| formula | space group | system | method | remark | result | measured |
|---|---|---|---|---|---|---|
| kotulskite (PdTe) | P6_3/mmc | - | linear response in r2SCAN | - | r2SCAN electron-phonon coupling strength 0.92 | electron–phonon coupling constant 0.7 (polycrystal, by McMillan's formula, McMillan formula from Tc and a Debye temperature of 200 K) |
| wurtzite-derived BeSiN2 | - | - | r2SCAN with the gap of HSE06, with independent particles | - | n_max at 1310 nm 2.05 | - |
| Fe3Co4Ga | P4/mmm | (112) surface | DFT (r2SCAN) | - | surface formation energy 2.5 J m⁻² | - |
| InAl3As4 | P-43m | - | r2SCANh | - | calculated band gap E_g 2.3 eV | - |
| orthorhombic Y3SbO7 | Cmcm | - | Boltzmann equation in r2SCAN | - | ratio of coherence conductivity κ_c to total lattice thermal conductivity κ_L at 300 K (BTE with the r2SCAN functional) 26.78 %; κ_ph anisotropy (most conductive over least conductive direction) at T = 300 K in r2SCAN 1.7; lowest directional κ_L at 300 K (r2SCAN) 1.83 W/(m·K); mean phonon Γ/ω (r2SCAN, 300 K) 7.6 %; average κ_L at 300 K (BTE, r2SCAN) 2.30 W/(m·K) | - |
| CuZn2AlSe4 | I-42m | - | PBEsol, with HSE06's band energies | - | μ_W for holes 51 cm2/V·s; basal-plane hole mobility (tetragonal, trigonal or hexagonal crystal) 58 cm2/V·s | - |
| orthorhombic YSbSe3 | Pnma | - | r2SCAN+rVV10 | without LO-TO splitting | maximum zone-center phonon frequency (no LO-TO splitting) 220 cm^-1 | - |
| C54 TiGe2 | - | - | DFT (r2SCAN) | - | root-mean-square Fermi speed ⟨v_F²⟩^(1/2) 6.84 10⁵ m/s; ω_p (E ∥ a) 5.18 eV; unscreened plasma frequency along b 5.00 eV; ħω_p,c 4.91 eV | - |
| tetragonal NiErSb2 | P4/nmm | - | r2SCAN+DMFT at 600 K with a fixed double counting, paramagnetic, with an assumed rate for phonons | with mostly assumed scattering | electrical resistivity at 600 K from dynamical mean-field theory 33 μΩ·cm | - |
| Heusler InCu2Sc | Fm-3m | - | DFT (r2SCAN) | - | twice the first moment of the Eliashberg function α²F(ω) in r2SCAN 85 meV²; α²F-weighted log-average phonon energy from r2SCAN 13.6 meV | - |
| InAlO3 | P63/mmc | - | DFT (r2SCAN) | - | lattice thermal conductivity along the most conductive direction at 300 K (BTE, r2SCAN) 30.14 W/(m·K) | - |
| rhombohedral Mg2BaSb2O8 | R-3 | - | DFT (r2SCAN) | - | lattice thermal conductivity along the most conductive direction at 300 K (BTE, r2SCAN) 1.41 W/(m·K) | - |